Simulation summary

Gd2Cu4Ga5P9 (gadolinium copper gallium phosphide) (R3m, rhombohedral) by r2SCAN → calculated VBM–CBM gap 0.00 eV
pyrite-type platinum dibismuthide (Pa-3, cubic) by PBE → average volume per atom 26.6 A^3/atom; vs experiment: volume 25.08 Å³/atom (diffraction)
V3In (P63/mmc) by PBE → heat of formation 0.15 eV/atom
CaMgTe2 (calcium magnesium telluride) (I-42d, tetragonal) by HSE06 → calculated VBM–CBM gap 3.56 eV